Simulation summary

Y3IrO6 (R-3)
functional: G0W0 with the Bethe-Salpeter equation (from r2SCAN)
calculated optical bandgap at the G0W0/BSE level: 2.34 eV
lowest direct exciton energy (G0W0+BSE): 2.34 eV
calculated electron–hole binding energy counted in the optical gap E_opt: 1.84 eV

Ba24Nb15O64Sb (R3m, No. 160)
functional: DFT (r2SCAN)
E_f: -3.11 eV per atom

α-Al2O3 (R-3c)
functional: hybrid DFT (HSE06)
calculated lowest direct bandgap: 8.16 eV
ρ_calc: 4.00 g/cc
energy above the lowest-energy combination of other phases: -342 meV atom⁻¹
measured: band gap 8.8 eV, density 3.96 g/cm³ (hexagonal close-packed oxygen (corundum))

PtRb2Te2 (Immm, No. 71)
functional: r2SCAN+rVV10
V/N: 34.3 Å3/atom

Bi12Ta3MoO28 (P1)
functional: DFT (r2SCAN)
B0: 95 GPa

Cu2Sb2Sr (P4/nmm, No. 129)
functional: r2SCAN+rVV10
formation energy of the most stable exchange antisite pair: 1.73 eV

CaCrFeLaO6 (Pc, No. 7)
functional: DFT (r2SCAN)
B0: 184 GPa

Cu2Ge2Th (C2/m, No. 12), (40-1) surface
functional: DFT (r2SCAN)
surface energy: 0.95 J m⁻²

orthorhombic CuO2Sr
functional: r2SCAN+U
net magnetization: 0.00 μB per atom

columbite calcium metaniobate
functional: r2SCAN+rVV10
weighted surface energy of the Wulff shape: 1.19 J m⁻²
percentage area of the main crystallographic form in the equilibrium habit: 67 %
flatness of the crystal's equilibrium form: 1.18
degree of elongation of the equilibrium particle shape: 1.01
equilibrium morphology sphericity: 0.91
energy of formation of a 5 nm nanocrystal: -3.051 eV per atom

BaPtSn (Pnma, No. 62)
functional: DFT (r2SCAN)
shear modulus G: 25 GPa
Young's modulus of elasticity: 68 GPa

In4Sb2S9 (P21/m)
functional: r2SCAN, over all directions
conduction-band effective mass: 0.49 m_0